We ran SevenNet-0 (machine-learned potential) on cubic Mo7Fe (space group Im-3m, cubic) and found that its arithmetic mean of the Voigt and Reuss shear moduli is 16.88 GPa, its VRH Young's modulus is 49.52 GPa, its elastic stiffness c11 is 308.8 GPa, its elastic stiffness c12 is 216.5 GPa, its elastic stiffness c44 is 7.26 GPa and its ν_H is 0.467. When TaWMo2 (space group P2/m) (+1% biaxial strain in the (001) plane) is calculated with PBE, the volume is 16.6 Å3/atom. We ran PBE+D3(BJ) on hexagonal TiSTe (space group P63mc, hexagonal) (same cell size and shape as MoSTe) and found that its avg. NN distance r_NN is 2.507 angstrom and its mean distance between the titanium site and the 6 closest atoms is 2.576 angstrom. We ran r2SCAN+D3(BJ) on monoclinic MoWS4 (space group C2/m, monoclinic) (3 GPa) and found that its computed bandgap energy is 0.84 eV. When MoWS4 (alloy, P63/mmc) at ambient pressure is measured, the band gap is 1.4 eV (photoluminescence at ambient conditions). When orthorhombic MoWTa2S8 (space group Pmm2, orthorhombic) is calculated with PBE+D3(BJ), the volume is 18.1 Å3/atom. We ran MACE-MPA-0 (machine-learned potential) on monoclinic Al2GaIn2P5 (space group Cm, monoclinic) and found that its arithmetic mean of the Voigt and Reuss shear moduli is 38.21 GPa, its VRH Young's modulus is 99.33 GPa, its ν_H is 0.300, its calculated Vickers hardness (empirical relation) is 5.769 GPa, its speed of sound (longitudinal, polycrystalline) is 6.035 km s⁻¹ and its polycrystalline shear wave velocity is 3.226 km s⁻¹. We ran r2SCAN on monoclinic Ni3Co3P2As4 (space group Cm, monoclinic) (+0.8% biaxial strain parallel to (010)) and found that its N(E) within ~0.4 eV of E_F is 0.428 states/eV per atom. We ran rSCAN on CsLaIrO4 (space group I4mm) (on the lattice of RbLaIrO4) and found that its computed bandgap energy is 0.00 eV. We ran PBE on orthorhombic RuTe2 (uniaxially strained by +3.6% along [100]) and found that its minimum optical phonon frequency ω_min at the Γ point (imaginary modes negative) is 96.42 cm⁻¹. When YGe2SbTe5 (space group P3m1) is calculated with LDA, the computed min. direct gap is 0.554 eV. We ran PBE on Ca8Fe3Rh2 (space group Pm-3m) and found that its magnetization M is 0.64 μ_B/atom. When KAgSiF6 (space group F-43m) is calculated with PBE, the m_e* is 0.61 mₑ. When orthorhombic Zn2CdMgO4 (space group Pmm2, orthorhombic) (-3% biaxial strain in (100), no Poisson relaxation) is calculated with LDA (remark: without LO-TO splitting), the highest Γ-point phonon frequency is 628 cm⁻¹. We ran PET-MAD-S 1.6+D3(BJ) (machine-learned potential) on rhombohedral Hg3S2Se (space group R3, rhombohedral) and found that its volume is 26.9 Å3/atom. When Bi2Sb2S3Te3 (space group R3m) (+2% biaxial strain in the (001) plane) is calculated with PBE+D3(BJ), the strain-induced change in total energy is 5.707 meV atom⁻¹, the average in-plane stress (tensile positive) is 1.597 GPa and the harmonic average of the effective mass of holes over crystal directions is 0.230 mₑ. When tetragonal NbBiSn2O6 (space group P4/mmm, tetragonal) is calculated with PBE, the lattice constant a is 4.259 angstrom, the c-axis lattice parameter is 8.485 angstrom, the volumetric mass density is 6.855 g cm⁻³ and the avg. NN distance r_NN is 2.241 angstrom.